{"compound": "WReSSe₃", "space_group": "No. 156", "method": "LDA", "remark": "doubtful: it includes the strain energy of another functional's geometry", "formation energy per atom [eV atom⁻¹]": -0.44}
{"compound": "Zr₃W₂Si₃", "space_group": "No. 193", "method": "optB88-vdW", "remark": "doubtful: it includes the strain energy of another functional's geometry", "formation energy per atom [eV atom⁻¹]": -0.57}
{"compound": "trigonal BaSi₂", "method": "PBE", "formation energy per atom [eV atom⁻¹]": -0.36, "lab value": "BaSi2 (Pnma): formation enthalpy = -140 kJ/mol (powder, Knudsen effusion vapour pressures)"}
{"compound": "TiPtPd₂Si₄", "space_group": "No. 6", "method": "PET-OMAD-S (machine-learned potential)", "formation energy per atom [eV atom⁻¹]": -0.60}
{"compound": "Y₂ZrN₂S₂", "space_group": "No. 187", "method": "vdW-DF-cx", "remark": "doubtful: it includes the strain energy of another functional's geometry", "formation energy per atom [eV atom⁻¹]": -1.80}
{"compound": "Chevrel phase Mo₆FeSe₈", "space_group": "No. 148", "method": "PBE", "formation energy per atom [eV atom⁻¹]": -0.41}
{"compound": "GaTaS₂Se₂", "space_group": "No. 6", "method": "r2SCAN+D3(BJ)", "formation energy per atom [eV atom⁻¹]": -0.81}
{"compound": "Zr2GeSiO8", "space_group": "Pm", "method": "MACE-MPA-0 (machine-learned potential)", "formation energy per atom [eV atom⁻¹]": -2.76}
{"compound": "MnHg₂Sn₂", "space_group": "No. 69", "method": "PBE", "remark": "doubtful: it includes the strain energy of another functional's geometry", "formation energy per atom [eV atom⁻¹]": 0.14}
{"compound": "BaRbFe₄As₄", "space_group": "No. 65", "system": "FM state", "method": "r2SCAN", "remark": "doubtful: it includes the strain energy of another functional's geometry", "formation energy per atom [eV atom⁻¹]": -0.35}
{"compound": "Dy2Sm2Mn13C4", "space_group": "Cmmm", "method": "PBE", "formation energy per atom [eV atom⁻¹]": 0.07}
{"compound": "Au3Ag2In2Sn3", "space_group": "Pm", "method": "r2SCAN", "formation energy per atom [eV atom⁻¹]": -0.01}
{"compound": "cubic PbTiO₃", "space_group": "No. 221", "method": "LDA", "formation energy per atom [eV atom⁻¹]": -2.67, "lab value": "PbTiO3 (distorted CaTiO3 type, P4mm): formation enthalpy = -286.5 kcal/mol, or -2.485 eV/atom (298 K)"}
{"compound": "In2SeS", "system": "sheet", "method": "PBEsol", "formation energy per atom [eV atom⁻¹]": -0.51}
{"compound": "BiSbSe₂Cl₂", "space_group": "No. 11", "method": "MACE-MPA-0 (machine-learned potential)", "remark": "doubtful: it includes the strain energy of another functional's geometry", "formation energy per atom [eV atom⁻¹]": -0.65}
{"compound": "Ti₂MoRu₃Si₃", "space_group": "No. 38", "method": "PBEsol", "formation energy per atom [eV atom⁻¹]": -0.71}
{"compound": "CoPt", "space_group": "No. 221", "method": "PBE", "formation energy per atom [eV atom⁻¹]": 0.09, "lab value": "CoPt (P4/mmm): formation enthalpy = -26.8 kJ/mol (ordered)"}
{"compound": "Ru₂NiSi₆", "space_group": "No. 71", "method": "SevenNet-l3i5 (machine-learned potential)", "formation energy per atom [eV atom⁻¹]": -0.42}
{"compound": "Sm2Co3Ga9", "space_group": "Cmcm", "method": "PBE", "formation energy per atom [eV atom⁻¹]": -0.47}
{"compound": "RbGeI3", "space_group": "Pm-3m", "method": "PBEsol", "formation energy per atom [eV atom⁻¹]": -0.98}
{"compound": "MgZnGe₂O₆", "space_group": "No. 15", "method": "SevenNet-l3i5 (machine-learned potential)", "formation energy per atom [eV atom⁻¹]": -1.85}
{"compound": "In2CS", "space_group": "P3m1", "method": "PBEsol", "formation energy per atom [eV atom⁻¹]": 0.26}
{"compound": "MgHfO₃", "space_group": "No. 12", "method": "PBE", "remark": "doubtful", "formation energy per atom [eV atom⁻¹]": -3.02}
{"compound": "K₄CdP₂", "space_group": "No. 166", "method": "PET-OMat-S (machine-learned potential)", "formation energy per atom [eV atom⁻¹]": -0.37}